Transverse speed of sound: theory against experiment

cubic KMnF3: calculated: DFT (r2SCAN) 3.022 km/s; PET-OMat-S+D3(BJ) (machine-learned potential) 2.991 km/s; DFT-PBEsol 2.851 km/s; PET-OMat-S (machine-learned potential) 2.954 km/s; SevenNet-0 (machine-learned potential) 2.864 km/s; DFT-PBE 2.846 km/s; r²SCAN+U 3.05 km/s | expt.: 3.014 km/s (perovskite, single crystal, 298 K, Hill average of single-crystal constants, ultrasonic pulse); 3.08 km/s (perovskite structure, polycrystal)
alpha-Zn3P2 (P42/nmc): calculated: RPBE 2.74 km/s; r²SCAN+rVV10 2.88 km/s; optB88-vdW 2.56 km/s; AM05 2.74 km/s; BEEF-vdW 2.68 km/s; DFT (r2SCAN) 2.9 km/s; DFT-PBE 2.72 km/s; LAK 2.99 km/s | expt.: 2501 m/s, or 2.501 km/s (polycrystal, ultrasonic)
fluorite-type SrCl2: calculated: DFT (LDA) 2.232 km/s; PET-OMAD-S (machine-learned potential) 2.131 km/s; DFT (r2SCAN) 2.219 km/s; DFT-PBE 2.094 km/s; r²SCAN+rVV10 2.24 km/s; PW91 2.15 km/s; DFT-PBEsol 2.169 km/s; PET-OMAD-S+D3(BJ) (machine-learned potential) 2.214 km/s | expt.: 2.178 km/s (fluorite, 300 K, Hill average from single-crystal constants, resonance)
hexagonal close-packed Lu: calculated: PBE+D3 1.84 km/s; PET-MAD-S 1.6 (machine-learned potential) 1.395 km/s; DFT (r2SCAN) 1.741 km/s; AM05 1.84 km/s; BLYP 1.75 km/s; revPBE+D3 1.85 km/s; DFT-PBE 1.79 km/s; vdW-DF3-opt2 1.82 km/s | expt.: 1.574 km/s (293 K)
scheelite-type CaWO4: calculated: SCAN 2.5 km/s; PET-OMat-S (machine-learned potential) 1.656 km/s; DFT (r2SCAN) 2.5 km/s; revPBE 2.24 km/s; rev-vdW-DF2 2.42 km/s; MACE-MPA-0 (machine-learned potential) 1.48 km/s; optB86b-vdW 2.42 km/s; r²SCAN, from the elastic constants 2.5 km/s | expt.: 2.465 km/s (tetragonal, 295 K, Hill average of single-crystal elastic constants); 2.466 km/s (tetragonal, 293 K, Hill average of single-crystal elastic constants); 2.472 km/s (tetragonal, 293 K, Hill average of single-crystal elastic constants)
orthorhombic perovskite SrHfO3 (Pnma): calculated: DFT (r2SCAN) 3.56 km/s | expt.: 3531 m/s, or 3.531 km/s (orthorhombic perovskite, ceramic, 298 K, 91% dense, ultrasonic pulse-echo)
rock-salt KBr (Fm-3m): calculated: PET-OMAD-S (machine-learned potential) 1.67 km/s; DFT (r2SCAN) 1.779 km/s; DFT-PBEsol 1.705 km/s; DFT-PBE 1.694 km/s; DFT (LDA) 1.78 km/s; r²SCAN+D3 1.8 km/s; BLYP 1.69 km/s; SevenNet-0 (machine-learned potential) 1.56 km/s | expt.: 1.696 km/s (rock salt, single crystal, 300 K, Hill average of single-crystal constants, ultrasonic pulse); 1.7 km/s (at 298 K)
zinc-blende CdTe: calculated: CHGNet 0.3.0 (machine-learned potential) 0.654 km/s; DFT-PBE 1.561 km/s; rev-vdW-DF2 1.478 km/s; DFT (LDA) 1.58 km/s; DFT (r2SCAN) 1.583 km/s; MACE-MPA-0 (machine-learned potential) 1.477 km/s; PET-MAD-S 1.6+D3(BJ) (machine-learned potential) 1.359 km/s; MACE-MPA-0+D3(BJ) (machine-learned potential) 1.362 km/s | expt.: 1.7 km/s (zincblende, 300 K)
A15 Nb3Ge (Pm-3n): calculated: r²SCAN+D4 2.73 km/s; MS2 2.75 km/s; PBE+D3 2.81 km/s; DFT (LDA) 2.81 km/s; DFT-PBE 2.61 km/s; optB86b-vdW 2.68 km/s; vdW-DF2 2.35 km/s; revPBE 2.56 km/s | expt.: 2.9 km/s (300 K)
rhombohedral Cr2Se3 (R-3): calculated: DFT (r2SCAN) 2.77 km/s | expt.: 2.5 km/s (polycrystal, quoted from Zhang et al.)
PbTe (Fm-3m): calculated: DFT-PBEsol 1.812 km/s; PET-MAD-S 1.6 (machine-learned potential) 1.591 km/s; DFT (LDA) 1.854 km/s; r²SCAN+rVV10 1.838 km/s | expt.: 1600 m/s, or 1.6 km/s (NaCl type)
quartz-type GeO2: calculated: rigid-ion Morse (force field) 2.481 km/s; MACE-MPA-0 (machine-learned potential) 2.544 km/s; PET-OMat-S (machine-learned potential) 2.601 km/s; PET-MAD-S 1.6 (machine-learned potential) 2.488 km/s; DFT-PBE 2.534 km/s; PBE+D3(BJ) 2.534 km/s; DFT (r2SCAN) 2.528 km/s; DFT-PBEsol 2.389 km/s | expt.: 2.55 km/s (α-quartz, polycrystal)